First-principles data

formula & space group & case & theory & remark & result & lab value \\
\hline
Hf₅O₁₃Sc₂ & P1 & - & DFT (PBE) & - & ΔH_f -3.42 eV atom⁻¹ & - \\
H₂NiO₄Pt & Fdd2 & - & DFT (r2SCAN) & - & crystallographic density D_x 8.08 g/cm^3; decomposition energy ΔE_d (compound minus competing phases) -54 meV per atom; E_coh per atom 4.28 eV atom⁻¹ & - \\
InNa₂S₄Sb & P2/m & ion: Na, by: vacancy, directions: 1 & a learned potential (on structures that it relaxed and DFT didn't) & - & E_m(V_Na) along the lowest-barrier path (MLIP) 0.45 eV & - \\
tellurium disulfide (TeS₂) & Pbca & - & r²SCAN+D4 & - & atomic volume 29.0 A^3/atom & - \\
NaO₂V & P6₃/mmc & - & DFT (r2SCAN) & - & ΔH_f -2.40 eV atom⁻¹ & - \\
CuPtSi & Pnma & - & DFT (r2SCAN) & - & atomic volume 14.3 A^3/atom & - \\
K₂O₄TlV & I4̄2m & - & r²SCAN+rVV10 & - & magnetic moment per atom 0.00 Bohr magnetons per atom & - \\
CsGaSe₂ & C2/c & - & DFT (PBE) & - & crystallographic density D_x 4.07 g/cm^3; decomposition energy ΔE_d (compound minus competing phases) -61 meV per atom; E_coh per atom 3.14 eV atom⁻¹ & - \\
vanadium(II) fluoride (VF₂) & P2₁2₁2 & - & r²SCAN+U & the magnetic order is undecided & maximum magnetic moment on an individual atom 2.29 μ_B; spontaneous magnetization 0.00 T; energy change from FM to the most stable non-FM ordering -29 meV per magnetic atom & - \\
La2MoO6 & I-42m & - & DFT (PBE) & - & atomic volume 16.8 A^3/atom & volume 14.85 Å³/atom (diffraction) \\
Al₆Fe₄Ga₂Gd & Immm & - & DFT (PBE) & - & maximum magnetic moment on an individual atom 7.02 μ_B; spontaneous magnetization 0.08 T; absolute spin polarisation at the Fermi level 43 %; energy change from FM to the most stable non-FM ordering -2 meV per magnetic atom & - \\
AlCa₂CoO₅ & C2 & - & r²SCAN+U & - & maximum magnetic moment on an individual atom 2.91 μ_B; spontaneous magnetization 0.00 T; energy change from FM to the most stable non-FM ordering -3 meV per magnetic atom & - \\
As₃KMn₂Zn₂ & P4mm & - & DFT (r2SCAN) & - & crystallographic density D_x 4.77 g/cm^3; decomposition energy ΔE_d (compound minus competing phases) -2 meV per atom; E_coh per atom 2.84 eV atom⁻¹ & - \\
CoMo₃Zr₂ & R3̄m & - & DFT (r2SCAN) & - & atomic volume 17.2 A^3/atom & - \\
NNaSn & P6₃mc & - & DFT (r2SCAN) & - & shear modulus 25 GPa; Young modulus 65 GPa & - \\
ZnZr & Pm3̄m & - & DFT (PBE) & - & magnetic moment per atom 0.00 Bohr magnetons per atom & - \\